Computed values

Crystal; Symmetry; Case; Theory; Remark; top zone-centre optical mode [1/cm]; measured
trigonal Mo₃Si₅C₈; P3m1; -; PET-MAD-S 1.6 (machine-learned potential); without LO-TO splitting; 839; -
hexagonal WRh; P6̄m2; -; SevenNet-0 (machine-learned potential); without LO-TO splitting; 199; -
hexagonal Ag₂O; P3̄m1; under biaxial strain of +4.5% in the (0001) plane; PET-MAD-S 1.6 (machine-learned potential); without LO-TO splitting; 303; unstrained Ag2O (Pn-3m): highest zone-centre phonon 540 cm⁻¹ (powder, 300 K, far-infrared absorption)
rhombohedral Hf₂Si₃Ge₅; R3m; -; PET-MAD-S 1.6 (machine-learned potential); without LO-TO splitting; 394; -
wurtzite InP; P6₃mc; -; PET-OMAD-S (machine-learned potential); without LO-TO splitting; 320; InP (zinc blende (B3), F-43m): highest zone-centre phonon 306.9 cm⁻¹ (confocal micro-Raman)
Ruddlesden-Popper Ba₂SnO₄; I4/mmm; -; PBEsol; without LO-TO splitting; 595; -
Pd8SiGe3; P-6m2; -; SevenNet-l3i5 (machine-learned potential); without LO-TO splitting; 277; -
AlBN2; P-6m2; at 1 GPa; MACE-MPA-0+D3(BJ) (machine-learned potential); without LO-TO splitting; 1252; -
LuScO2Br2; P4mm; -; SevenNet-l3i5+D3(BJ) (machine-learned potential); without LO-TO splitting; 569; -
orthorhombic TaNbN₂; Imm2; -; LDA; without LO-TO splitting; 605; -
trigonal HgMg₂SeTe₂; P3m1; under biaxial strain of +2.4% in the (0001) plane; PBEsol; without LO-TO splitting; 279; -
rutile WO₂; P4₂/mnm; -; PET-OMAD-S (machine-learned potential); without LO-TO splitting; 736; -
monoclinic NaZrAl₄; Pm; -; PET-MAD-S 1.6 (machine-learned potential); without LO-TO splitting; 340; -
Na2PbNP; P4/mmm; -; PET-OMat-S (machine-learned potential); without LO-TO splitting; 431; -
tausonite (SrTiO₃); -; [001] axis strained by +2%, remaining dimensions unchanged; PET-OMAD-S (machine-learned potential); without LO-TO splitting; 508; unstrained SrTiO3 (cubic perovskite, Pm-3m): highest zone-centre phonon 546 cm⁻¹ (earlier experimental reports)
rutile TiO2; P42/mnm; +1.5% biaxial strain in the (001) plane, other dimensions held; r²SCAN; without LO-TO splitting; 774; unstrained TiO2 (rutile, P42/mnm): highest zone-centre phonon 826 cm⁻¹ (Raman)
B2 RuTa; Pm-3m; -; r²SCAN; without LO-TO splitting; 140; -
tetragonal ZnCu₂; I4/mmm; under biaxial strain of +1% in the (001) plane; PBE; without LO-TO splitting; 187; -
wurtzite AlP; P6₃mc; under biaxial strain of -3.6% in the (112̄0) plane; GFN1-xTB (tight binding); without LO-TO splitting; 409; -
rhombohedral ScBi₂AlO₆; R3; -; vdW-DF-C09; without LO-TO splitting; 590; -
HfZrSn₂Se₈; -; nanosheet, in-plane uniaxial ε = -1.2%, ⊥ shortest lattice translation; MACE-MPA-0 (machine-learned potential); without LO-TO splitting; 206; -
LiBiO3; R-3c; -; revPBE; without LO-TO splitting; 532; -
rhombohedral SnGeTe₂; R3̄m; -; LDA; without LO-TO splitting; 148; -
cubic Li₂AuSn; F4̄3m; -; PET-MAD-S 1.6 (machine-learned potential); without LO-TO splitting; 342; -